| crystal | symmetry | system | functional | remark | result | observed |
|---|---|---|---|---|---|---|
| InGa2AlSb4 | I-4 | - | PBEsol | - | C33 74.57 GPa; C44 35.12 GPa; polycrystalline Poisson's ratio ν (Hill average) 0.267; hardness (Vickers, empirical estimate) 4.156 GPa; polycrystalline longitudinal sound velocity 4.046 km/s; polycrystalline transverse sound velocity 2.281 km/s | - |
| HgPdY | P-62m, No. 189 | - | PET-MAD-S 1.6 (machine-learned potential) | - | G_Hill 28.37 GPa; Hill-averaged Young's modulus 76.69 GPa; C11 127.8 GPa; C12 77.56 GPa; C13 70.67 GPa; C33 95.91 GPa | - |
| C5H5FAtN | P21/m | - | PET-MAD-S 1.6+D3(BJ) (machine-learned potential) | - | mean atomic volume 14.8 Å³/atom | - |
| ZrO2 | Pca21 | - | PBEsol | - | mean atomic volume 11.2 Å³/atom | volume 11.28 Å³/atom (diffraction) |
| Zn3MgSTe3 | Amm2, No. 38 | - | AM05 | - | hole effective mass mh* harmonically averaged over directions 0.244 m0 | - |
| Nb6Ta2Ti | P-31m, No. 162 | - | mBEEF | - | density of states N(E) averaged over approximately EF ± 0.2 eV 1.359 states/eV per atom | - |
| NpIr2 | R-3m | - | PBEsol | - | mean atomic volume 17.2 Å³/atom | NpIr2 (Fd-3m): volume 17.64 Å³/atom (diffraction) |
| 6R-TaSe2 | - | uniaxially strained by -1% along [11-20] | HSE06+D3(BJ) | - | mean atomic volume 20.0 Å³/atom | unstrained TaSe2 (P63/mmc): volume 21.58 Å³/atom (diffraction) |
| PuRh2 | Fd-3m | - | SOGGA | - | mean atomic volume 16.7 Å³/atom | volume 17.49 Å³/atom (diffraction) |
| TlKO | C2/m, No. 12 | uniaxially strained by +1.6% along [100], zero transverse strain | HSE06 | - | mean nearest-neighbour distance 2.454 angstrom; shortest center-to-vertex distance in the O coordination polyhedron 2.334 angstrom; distance from oxygen to the furthest atom in its first coordination sphere 2.761 angstrom | - |
| Co5RuW2 | Amm2, No. 38 | uniaxially strained by +3% along [010] | PET-OMat-S (machine-learned potential) | - | energy difference ΔE with respect to the unstrained lattice 11.23 meV/atom; σ (uniaxial, tension positive) 9.582 GPa | - |
| ZrTiGe2O8 | I-4 | -1.2% biaxial strain in the (001) plane | HSE06 | doubtful | electron effective mass m* 7.99 m0 | - |
| Al3Ga2AsSb4 | Cm, No. 8 | uniaxially strained by +2% along [010], zero transverse strain | PET-OMat-S (machine-learned potential) | - | energy difference ΔE with respect to the unstrained lattice 3.174 meV/atom; σ (uniaxial, tension positive) 1.751 GPa | - |
| ZrNbCoSi2 | I-4m2 | - | r2SCAN | - | magnetic moment per atom 0.42 μ_B/atom | - |
| AgBaSb | P-6m2, No. 187 | - | r2SCAN | - | mean atomic volume 31.9 Å³/atom | AgBaSb (P63/mmc): volume 30.99 Å³/atom (diffraction) |
| TiO2 | P63/mmc, No. 194 | - | LDA+U | - | theoretical smallest direct gap 3.614 eV | TiO2 (anatase, I41/amd): smallest direct gap 3.5 eV |
| Ti5AgCo4 | P4/mmm, No. 123 | - | r2SCAN | doubtful | compression modulus 145 GPa | - |
| CdSiO3 | Pnma, No. 62 | - | PBEsol | - | mean atomic volume 9.2 Å³/atom | CdSiO3 (P21/c): volume 12.62 Å³/atom (293 K, diffraction) |
| Co3Ru7Mo2 | Pm, No. 6 | +2.25% shear deformation between [100] and [010] | r2SCAN | - | density of states N(E) averaged over approximately EF ± 0.4 eV 0.892 states/eV per atom; electron spin polarization in an energy window around EF -9.34 %; highest spin moment of any atom 1.572 μB; energy difference ΔE with respect to the unstrained lattice 3.082 meV/atom; σ_shear 3.285 GPa | - |
| TaNbBiO7F | Amm2 | - | r2SCAN | - | E_form -2.36 eV/atom | - |
| SnFe10Si | C2/m, No. 12 | - | PBEsol+DMFT | - | theoretical E_gap 0.00 eV | - |
| Ag6Ge2O7 | P21, No. 4 | uniaxially strained by +2% along [001] | r2SCAN+D3(BJ) | - | energy difference ΔE with respect to the unstrained lattice 0.503 meV/atom; σ (uniaxial, tension positive) 0.542 GPa | - |
| Hg2PbMgTe4 | I-42m, No. 121 | - | PBEsol | without LO-TO splitting | highest phonon wavenumber at q = 0 (without LO–TO splitting) 244 1/cm | - |
| AgNa5As2S8 | Pm, No. 6 | uniaxially strained by +0.75% along [010] | PBEsol | - | theoretical smallest direct gap 1.611 eV | - |